Simulation summary

MACE-MPA-0 (machine-learned potential) gives TiGeO4 (Pnc2) a volume per atom of 10.0 Å3/atom.
PET-OMat-S (machine-learned potential) gives quartz (SiO2) (P3221, trigonal) a volume per atom of 13.3 Å3/atom. In the lab, SiO2 (P3221) shows a volume of 12.55 Å³/atom (diffraction).
DFT (PBEsol) gives SnGe (P63/mmc, hexagonal) a volume per atom of 23.3 Å3/atom.
DFT (PBEsol) gives Lu2Si2O7 (P21/m, monoclinic) a Voigt–Reuss–Hill shear modulus of 66.77 GPa, an isotropic Young's modulus in the Voigt–Reuss–Hill (VRH) scheme of 168.4 GPa, a Poisson's ratio from the Hill-averaged bulk and shear moduli of 0.261, a longitudinal sound velocity vl (polycrystalline) of 5.684 km/s and an isotropic aggregate VS of 3.231 km/s. As measured, Lu2Si2O7 (C2/m) has a Young's modulus of 178 GPa.
PBE+rVV10L gives MoNbSe4 (P-6m2) (at 6 GPa) an electronic DOS in a window of about ±0.2 eV centered on the Fermi energy of 0.432 states/eV per atom.
DFT (PBEsol) predicts that Hg3S2Se (P-3m1, trigonal) has a volume per atom of 21.1 Å3/atom.
PBE+D4 predicts that BiSbTe3 (R3m) has a volume per atom of 33.0 Å3/atom.
DFT (r2SCAN) predicts that MoW4N5 (P-6m2, hexagonal) has an electronic DOS in a window of about ±0.2 eV centered on the Fermi energy of 0.520 states/eV per atom.
PET-OMat-S (machine-learned potential) predicts that LuSbPNF2 (Pm, monoclinic) (under biaxial strain of +2.4% in the (010) plane) has an energy difference ΔE with respect to the unstrained lattice of 7.891 meV per atom and a mean biaxial stress (tension positive) of 2.716 GPa.
r²SCAN+rVV10 predicts that Sr2ZrSnO6 (P4mm) has an effective mass of electrons of 0.34 m0.
PET-OMat-S+D3(BJ) (machine-learned potential) gives W4S3Se5 (P3m1) (+1% biaxial strain in the (0001) plane) an energy difference ΔE with respect to the unstrained lattice of 2.848 meV per atom and a mean biaxial stress (tension positive) of 2.368 GPa.
DFT (r2SCAN) gives SiGe5N8 (Pm, monoclinic) ((010) biaxial strain, ε∥ = +1.5%, ε⊥ = 0) an effective mass of electrons of 0.27 m0.
MACE-MPA-0 (machine-learned potential) gives FeLi2P2S6 (P312, trigonal) (under biaxial strain of +1% in the (0001) plane) an energy difference ΔE with respect to the unstrained lattice of 1.197 meV per atom and a mean biaxial stress (tension positive) of 0.993 GPa.
DFT (PBEsol) gives Al2PSb (P3m1, trigonal) (ε_[11-20] = -1%, uniaxial) an avg. transverse strain εT of 0.247 %.
DFT (r2SCAN) gives Ti2HfPb3O9 (Cmmm, orthorhombic) (under 3 GPa pressure) a length of lattice vector a of 5.629 Å, a b-axis length of 16.87 Å, a lattice constant c of 4.003 Å, a calculated density of 9.086 g/cc, an average distance from each atom to its closest neighbor of 2.086 Å and a shortest center-to-vertex distance in the O coordination polyhedron of 1.900 Å.
MACE-MPA-0 (machine-learned potential) predicts that AgAuSc2O4 (P-6m2) has a bulk modulus of 118 GPa.
DFT (PBEsol) predicts that AlGa2ScO6 (R3, rhombohedral) has a calculated band gap of 3.67 eV.
PBE+D3(BJ) gives CuAuO4 (Amm2, orthorhombic) (under 2 GPa pressure) (remark: doubtful) a b-axis length of 2.992 Å, an average distance from each atom to its closest neighbor of 1.977 Å, a shortest center-to-vertex distance in the Au coordination polyhedron of 2.027 Å and a distance from gold to the furthest atom in its first coordination sphere of 2.029 Å.
PET-OMat-S (machine-learned potential) gives PtScSb (F-43m, cubic) (with the lattice vectors of ScNiSb) a bulk modulus of 210 GPa.
PW91 predicts that CsCl-type PdTi has a calculated band gap of 0.00 eV.
DFT (PBE) predicts that HgMoNSb (P3m1) has a calculated density of 6.105 g/cc, an average distance from each atom to its closest neighbor of 2.251 Å, a length of lattice vector a of 4.814 Å, a lattice constant c of 5.860 Å and an average Mo-site bond length (first coordination sphere) of 1.654 Å.
DFT (PBE) gives YSc2N3 (P-3m1) (-1% uniaxial strain along [0001]) an avg. transverse strain εT of 0.192 %.
PET-OMat-S (machine-learned potential) gives GaMnCu2Te4 (I-4, tetragonal) a C44 of 17.53 GPa.
PET-MAD-S 1.6+D3(BJ) (machine-learned potential) gives 2H delafossite InCuO2 (under biaxial strain of -0.8% in the (11-20) plane) (remark: without LO-TO splitting) a maximum zone-center phonon frequency (no LO-TO splitting) of 738 cm^-1. As measured, unstrained InCuO2 (3-layer polytype, R-3m) has a highest zone-centre phonon of 678 cm⁻¹ (powder, Raman).